1. Al₂CoNiRu (space group I4mm, #107): MACE-MPA-0 (machine-learned potential) elastic constant C44 116.5 GPa, Poisson's ratio (Hill average) 0.379
2. NiRhCo2 (space group P3m1): SevenNet-l3i5 (machine-learned potential) elastic constant C44 66.00 GPa, Poisson's ratio (Hill average) 0.346, longitudinal speed of sound in a polycrystal 5.814 km/s, transverse speed of sound in a polycrystal 2.818 km/s, elastic Debye temperature 412.8 K
3. Hg3Se2Te (space group P63mc): Stillinger-Weber (force field) elastic constant C44 15.29 GPa, Poisson's ratio (Hill average) 0.344, longitudinal speed of sound in a polycrystal 2.909 km/s, transverse speed of sound in a polycrystal 1.418 km/s, elastic Debye temperature 152.8 K
4. SnSi₄C₅ (space group R3m, #160): PET-MAD-S 1.6 (machine-learned potential) elastic constant C44 123.9 GPa
5. Ta5V5N12 (space group P321): MACE-MPA-0 (machine-learned potential) elastic constant C44 102.9 GPa, Poisson's ratio (Hill average) 0.269, longitudinal speed of sound in a polycrystal 6.160 km/s, transverse speed of sound in a polycrystal 3.464 km/s, elastic Debye temperature 528.2 K
6. SrFI (space group P6₃/mmc, #194): SevenNet-l3i5 (machine-learned potential) elastic constant C44 14.57 GPa, Poisson's ratio (Hill average) 0.281, longitudinal speed of sound in a polycrystal 3.572 km/s, transverse speed of sound in a polycrystal 1.970 km/s, elastic Debye temperature 216.9 K
7. Sn₂W (space group P6₄22, #181): PBE elastic constant C44 59.32 GPa, Poisson's ratio (Hill average) 0.283, longitudinal speed of sound in a polycrystal 4.317 km/s, transverse speed of sound in a polycrystal 2.373 km/s, elastic Debye temperature 290.5 K
8. CoFeNi (space group P3m1): MACE-MPA-0 (machine-learned potential) elastic constant C44 60.49 GPa, Poisson's ratio (Hill average) 0.322, longitudinal speed of sound in a polycrystal 5.429 km/s, transverse speed of sound in a polycrystal 2.781 km/s, elastic Debye temperature 413.1 K [experiment: CoFeNi (alloy, Fm-3m): Poisson's ratio 0.34 (isotropic average from single-crystal sound velocities)]